First-principles data

Compound & Space group & Functional & Result & experiment \\
\hline
La2PtSi3 & Fmmm, #69 & r²SCAN & N(E_F) 0.62 per eV per atom & - \\
La4CoPd3 & Pmm2, #25 & r²SCAN & mean Bader atomic volume of lanthanum 23.7 Å3; mean Bader atomic volume of cobalt 23.3 Å3; mean Bader atomic volume of palladium 27.2 Å3 & - \\
Cs2AgNp3S8 & P1 & HSE06 & theoretical bandgap energy 0.9 eV & - \\
YAuSn & P63mc, #186 & r²SCAN & unscreened intraband plasma energy 1.56 eV; minimum principal-axis bare plasma energy ħω_p,min 1.03 eV; first (lowest) plasmon energy 13.25 eV; absorptance averaged over the solar spectrum in the opaque limit 49 %; visible light transmittance of a 10 nm film 14 %; spectral width of the hyperbolic regime 0.00 eV & - \\
Sr2AgAu6Al & C2/m, #12 & r²SCAN & real part of the dielectric constant at a wavelength of 633 nm -8.5; imaginary part of the dielectric constant at a wavelength of 633 nm 17 & - \\
C6H14N4 & C2/c, #15 & r2SCAN+rVV10 & cell volume per atom 8 A^3/atom & volume = 8.75 Å³/atom (120 K, diffraction) \\
Li2BaSrAsP & P3m1 & r²SCAN & occupation n_3p per P atom 4.9; occupied P 3p band centre relative to the VBM -1.28 eV & - \\
ordered Hf0.8Zr0.2Co & P4/mmm, #123 & r²SCAN & bulk modulus 148 GPa & - \\
TiOCl & Pmmn, #59 & r2SCAN+U+rVV10 shifted to the HSE06 gap & theoretical absorption edge offset above E_g 0.71 eV; direct absorption edge (α = 10 μm⁻¹) 4.73 eV; α at 589 nm (direct transitions only) 0.00 per μm; ideal PCE at 0.5 μm absorber thickness (direct transitions only) 4.1 % & - \\
ZrMn2Pt9 & P4/mmm, #123 & r²SCAN & Fermi-level density of states g(E_F) in the presence of SOC 0.74 per eV per atom; E_coh (SOC) 5.55 eV atom⁻¹ & - \\
Ti4Mo3Ni & Pmmm, #47 & r²SCAN & elastic stiffness constant C44 69.8 GPa; elastic stiffness constant C55 34.3 GPa; elastic stiffness constant C66 28.6 GPa & - \\
V2Ru3Ir & P2/m, #10 & r²SCAN & bulk modulus 298 GPa & - \\
CsMgScS3 & Cmcm, #63 & r2SCAN+rVV10 & magnitude of the Mg quadrupole coupling constant 6.08 MHz; highest Mg NQR frequency 1.75 MHz; electric field gradient V_zz at Sc 2.38 ×10²¹ V/m²; η_Q(Sc) 0.50; magnitude of the Sc quadrupole coupling constant 12.6 MHz; highest Sc NQR frequency 2.64 MHz & - \\
NaAu3Ge & Pa-3, #205 & r²SCAN & Fermi-level density of states g(E_F) in the presence of SOC 0.12 per eV per atom & - \\
BaNiSb & P213, #198 & r2SCAN+rVV10 & occupation n_5p per Ba atom 6.0; occupied Ba 5p band centre relative to E_F -13.99 eV; occupation n_3d per Ni atom 9.1; occupied Ni 3d band centre relative to E_F -1.67 eV; occupation n_5s per Sb atom 1.7; occupied Sb 5s band centre relative to E_F -9.64 eV & - \\
Li2CePrO2Te2 & P4mm, #99 & r2SCAN shifted to the HSE06 gap & n_∞ 2.22; high-frequency dielectric constant ε_∞ 4.91; index of refraction at 589 nm 2.29; optical anisotropy Δn in the long-wavelength limit 0.071; birefringence (λ = 589 nm) 0.084; reciprocal dispersive power 22 & - \\